First-principles data

We ran r2SCAN on Ir₂ZrSi (space group Cmcm) and found that its volume is 15.5 Å³/atom.

We ran r2SCAN+rVV10 on ZnAlSbTe (space group R3m) and found that its volume is 28.7 Å³/atom.

When Cu₂₃Sn₆ (space group Fm3̄m) is calculated with r2SCAN, the volume is 14.1 Å³/atom.

Experimentally, PtGa2 (Fm-3m) has a volume of 17.21 Å³/atom (diffraction). When fluorite-type PtGa₂ is calculated with r2SCAN, the volume is 17.4 Å³/atom.